First-principles data

Mg3Ta3Nb3O11 (P3m1) by r2SCAN => atomic volume 11.8 Å³ per atom
FeTi4W2Si4N13 (P21/m) by r2SCAN => formation energy per atom -1.26 eV/atom
ZnReN3 (R3c) by r2SCAN => compression modulus 174 GPa
Sr2TiTaO6 (Fm-3m) by r2SCAN+rVV10 => net spin moment 0.00 μ_B/atom
Zr8Al4C11 (R-3m) by r2SCAN => formation energy per atom -0.77 eV/atom
LaNb3O6 (P6322) by r2SCANh => atomic volume 13.6 Å³ per atom
NaGeN(0001) surface (R3m) by r2SCAN+rVV10 (remark: may be polar) => surface energy 1.01 J m⁻²
CuBe2AlSe4 (I-4) by HSE06 => computed bandgap 3.01 eV
CaIr4Sn2Sb10 (P1), temperature: 300 by r2SCAN+rVV10 => largest principal value of the r2SCAN BTE lattice thermal conductivity tensor at room temperature 1.45 W m-1 K-1, isotope-pure κph at room temperature, averaged over directions (BTE, r2SCAN) 1.30 W m-1 K-1, τ_4ph⁻¹/τ_tot⁻¹ for heat-carrying modes (r2SCAN-BTE, T = 300 K) 30.0 %, κ-weighted median phonon MFP (r2SCAN, BTE, 300 K) 22.6 nm, phononic thermal conductivity κph parallel to the crystallographic a axis at room temperature from the BTE at the r2SCAN level 1.32 W m-1 K-1, b-axis κl at room temperature obtained by solving the BTE with the r²SCAN functional 1.23 W m-1 K-1
PbGe3O8 (Cmmm), (201) surface by r2SCAN => surface energy 0.99 J m⁻²
Be2BO2(BO3) (Ima2) by r2SCAN => r2SCAN-calculated ε_inf 2.70
CaY2S3 (P6_3/mmc), start: r²SCAN by G₀W₀@r2SCAN => G0W0 quasiparticle lifetime of electrons 2 eV above the Fermi level 4.3 fs, inelastic mean free path of electrons at 2 eV from one-shot GW 1.9 nm, inelastic mean free path of electrons at 5 eV from one-shot GW 0.4 nm
GaBi3 (R-3m) by r2SCAN+rVV10 => net spin moment 0.00 μ_B/atom
cubic trizirconium tetranitride(110) surface by r2SCAN => surface energy 2.23 J m⁻²
BeThO3 (Pm-3m) by r2SCANh => atomic volume 9.6 Å³ per atom
CuAlGeSiAs4 (I-4), gap: HSE06, wavelength: 193, thickness: 500 by r2SCAN with independent particles and HSE06's gap => polarization anisotropy of the absorption onset 0.08 eV, linear absorption coefficient at a wavelength of 193 nm 173.47 per μm, theoretical maximum solar cell efficiency for a film 500 nm thick 23.4 %, ion-clamped dielectric constant within the independent-particle approximation (IPA) 12.07
copper metagermanate (Pnma) by r2SCAN+U => atomic volume 11.3 Å³ per atom [measured: CuGeO3 (Pmma): volume 11.95 Å³/atom (diffraction)]
Si7Se12S2 (I-4) by r2SCAN with the gap of HSE06, with independent particles => Im(ñ) of the film at 193 nm 1.19, film refractive index at 193 nm 2.25
Lu3HfN4 (Cmmm), spin-orbit: if heavy by the Boltzmann equation for a metal (r2SCAN, scaled by Ziman's formula, with PBEsol's spin-orbit correction) => ρph(77 K) from Ziman's formula (r2SCAN, with any SOC correction) 1.04 μΩ cm
scandium(III) oxide(100) surface (Amm2) by r2SCAN => valence band maximum below the vacuum level 4.98 eV
sodium tantalum oxide(10-14) surface (R-3c) by r2SCAN => surface energy 1.23 J m⁻²
ordered Cd0.25Zn0.75Sb2(113) surface (C2) by r2SCAN (remark: may be polar) => surface energy 0.44 J m⁻²
DyThNi3P3O (P4/nmm) by r2SCAN => volumetric mass density 8.68 g/cm3, energy above the lowest-energy combination of other phases -4 meV per atom, DOS(EF) 0.33 per eV per atom
LaYO2(O2) (Cm) by r2SCAN => r2SCAN-calculated ε_inf 4.04